First-principles data

Within MACE-MPA-0 (machine-learned potential), Ni6IrCo (P4/mmm) is found to have a lowest zone-center optical phonon frequency (negative if imaginary) of 113.8 1/cm. Within DFT-PBEsol, tetragonal Y2CoNi (P4/mmm, tetragonal) is found to have a mean atomic volume of 18 Å^3/atom. Within DFT-r2SCAN, Hf2SiGe (Pmmm) is found to have a ρ of 10.48 g/cm3, a nearest-neighbor distance averaged over all atoms of 2.705 Å, a unit cell dimension a of 3.754 Å, a cell length b of 3.894 Å, a c of 4.958 Å and an avg. NN distance at the Hf site (12 neighbors) of 2.989 Å. monoclinic SrCaNi4F12 (C2/m, monoclinic) (+1% isotropic strain within the (001) plane) was studied in DFT-PBEsol, where its mean atomic volume equals 13 Å^3/atom. wurtzite CdSe (P63mc) (+1.2% uniaxial strain along [1-100]) was studied in DFT-HSE06, where its mean atomic volume equals 29 Å^3/atom. In the lab, unstrained CdSe (P63mc) shows a volume of 28.05 Å³/atom (diffraction). Within DFT-r2SCAN, orthorhombic Ir2Ta (Pnma, orthorhombic) is found to have a formation energy of -0.7 eV per atom. rhombohedral TlSbF6 (thallium hexafluoroantimonate) (R-3, rhombohedral) was studied in SevenNet-l3i5 (machine-learned potential), where its formation energy equals -2.4 eV per atom. Within DFT-PBEsol, SiP2O7 (P63/m) (-2% biaxial strain in the (0001) plane) is found to have a unit cell dimension a of 4.644 Å, a c of 12.12 Å, a ρ of 2.963 g/cm3, a nearest-neighbor distance averaged over all atoms of 1.549 Å, a shortest P nearest-neighbour distance of 1.519 Å and a longest P bond length in the first coordination shell of 1.569 Å. Experiment gives unstrained SiP2O7 (AIII, monoclinic, P21/c) a density of 3.046 g/cm³ (single crystal, X-ray density, X-ray diffraction). monoclinic Mg2CdI6 (C2/m, monoclinic) (under 2 GPa pressure) was studied in rMS-RPBEl (remark: doubtful), where its mh* (harmonic average over directions) equals 0.890 m₀. rhombohedral CeGa (R-3m, rhombohedral) was studied in DFT-r2SCAN, where its mean atomic volume equals 22 Å^3/atom. Within DFT-r2SCAN, hexagonal Zr5Al3C (P6_3/mcm, hexagonal) is found to have a formation energy of -0.6 eV per atom. Within DFT-r2SCAN, rhombohedral BaHgZn2 (R3m, rhombohedral) is found to have a mean density of states in a window of roughly ±0.2 eV centred on EF of 0.702 states/eV per atom and a Fermi velocity averaged over the Fermi surface of 4.528 10⁵ m/s.